Compound  Symmetry  Case  Functional  Volume [Å³/atom]  expt.
InMo3  #225  -  PBEsol  16.4  -
ordered In0.5Ga0.5Sb  #156  at 1.5 GPa  PET-OMAD-S (machine-learned potential)  30.5  -
2H-Ge  -  -  Tersoff (force field)  22.6  Ge (Fd-3m): volume = 22.64 Å³/atom (298 K, diffraction)
WMoO6  P4/mmm  at 15 GPa  PBE  13.3  -
GeO7Si2Zn  #5  -  MACE-MPA-0 (machine-learned potential)  10.7  -
GeSiO4  Cmmm  -  revTPSS  8.8  -
Pb4Ti2Sb2O13  Imm2  -1.5% biaxial strain in the (100) plane  PBE  13.7  -
AsBInN  #156  at 1 GPa  LDA  13.8  -
AlLa2O6Sc  #225  -  LAK  12.3  -
cubic Br3CsGe  -  -  AM05  33.9  -
Se5Sn4Zn  #139  -  r2SCAN  26.8  -
CdZn2Te3  C222  -  PET-OMat-S (machine-learned potential)  28.4  -